Simulation summary

ZnMnF6 (space group P-31c) by r²SCAN+U => calculated rate of change of the minimum vertical gap with the natural logarithm of volume -2.05 eV, logarithmic volume derivative of the magnetic moment 0.05, B 47.6 GPa
half-Heusler RhScTe by DFT-r2SCAN => calculated rate of change of the minimum vertical gap with the natural logarithm of volume -6.98 eV, B 121 GPa
ordered Bi2Te1.5S1.5 (space group R3m) by r²SCAN+rVV10 => calculated rate of change of the minimum vertical gap with the natural logarithm of volume 2.82 eV, B 29.7 GPa
CuP4S3I (space group Cmce) by r²SCAN+rVV10 => calculated rate of change of the minimum vertical gap with the natural logarithm of volume 2.46 eV, B 15.2 GPa
Rh2ZnTe4 (space group Fd-3m) by r²SCAN+rVV10 => calculated rate of change of the minimum vertical gap with the natural logarithm of volume -1.09 eV, B 79.1 GPa
Sr2GeSe2S2 (space group Ama2) by r²SCAN+rVV10 => calculated rate of change of the minimum vertical gap with the natural logarithm of volume -0.71 eV, B 38.8 GPa
CsC4O2N2H3S (space group C2/m) by DFT-r2SCAN => calculated rate of change of the minimum vertical gap with the natural logarithm of volume 2.26 eV, B 10.0 GPa
SnSeS (space group P63mc) by r²SCAN+rVV10 => calculated rate of change of the minimum vertical gap with the natural logarithm of volume 1.89 eV, B 25.3 GPa
BaSr2AlO4F (space group I4/mcm) by DFT-r2SCAN => calculated rate of change of the minimum vertical gap with the natural logarithm of volume -2.96 eV, B 99.2 GPa
BaB4Se7 (space group Pmn21) by DFT-r2SCAN => calculated rate of change of the minimum vertical gap with the natural logarithm of volume 2.79 eV, B 55.8 GPa
V2O3F (space group Cmcm) by r²SCAN+U => calculated rate of change of the minimum vertical gap with the natural logarithm of volume 3.48 eV, logarithmic volume derivative of the magnetic moment 0.06, B 113 GPa
Cs2AgYBr6 (space group Fm-3m) by r²SCAN+rVV10 => calculated rate of change of the minimum vertical gap with the natural logarithm of volume 2.02 eV, B 27.7 GPa
CoNaFr2H6 (space group P-3m1) by DFT-r2SCAN => calculated rate of change of the minimum vertical gap with the natural logarithm of volume -4.77 eV, B 13.2 GPa
C18H16CdN14O2 (space group P-1) by r²SCAN+rVV10 => calculated rate of change of the minimum vertical gap with the natural logarithm of volume 2.18 eV, B 18.5 GPa
paraelectric TaLiO3 by DFT-r2SCAN => calculated rate of change of the minimum vertical gap with the natural logarithm of volume -2.23 eV, B 165 GPa; vs experiment: TaLiO3 (trigonal, R3c): bulk modulus = 126.36 GPa (298 K, Hill average of measured adiabatic single-crystal elastic constants)
BiTe2Br4 (space group P-1) by r²SCAN+rVV10 => calculated rate of change of the minimum vertical gap with the natural logarithm of volume 2.46 eV, B 16.8 GPa
stetindite (CeSiO4) by DFT-r2SCAN => calculated rate of change of the minimum vertical gap with the natural logarithm of volume -4.66 eV, B 163 GPa; vs experiment: bulk modulus = 171 GPa (zircon, powder, 300 K, high-pressure synchrotron XRD)
MoLa2O6 (space group C2/c) by DFT-r2SCAN => calculated rate of change of the minimum vertical gap with the natural logarithm of volume 1.82 eV, B 95.4 GPa
BiMg3Sb (space group P-1) by r²SCAN+rVV10 => calculated rate of change of the minimum vertical gap with the natural logarithm of volume 1.08 eV, B 32.3 GPa
Li2SeO4·H2O (space group P21) by DFT-r2SCAN => calculated rate of change of the minimum vertical gap with the natural logarithm of volume -1.96 eV, B 26.3 GPa
AuFeO3 (space group C2/m) by r²SCAN+U => calculated rate of change of the minimum vertical gap with the natural logarithm of volume -1.54 eV, logarithmic volume derivative of the magnetic moment 0.04, B 110 GPa
Bi2Ag4O5 (space group Pnna) by DFT-r2SCAN => calculated rate of change of the minimum vertical gap with the natural logarithm of volume -0.15 eV, B 39.3 GPa
SrHfO3 (space group R-3c) by DFT-r2SCAN => calculated rate of change of the minimum vertical gap with the natural logarithm of volume -0.68 eV, B 168 GPa
Ta4InBi3O16 (space group P1) by DFT-r2SCAN => calculated rate of change of the minimum vertical gap with the natural logarithm of volume 1.74 eV, B 125 GPa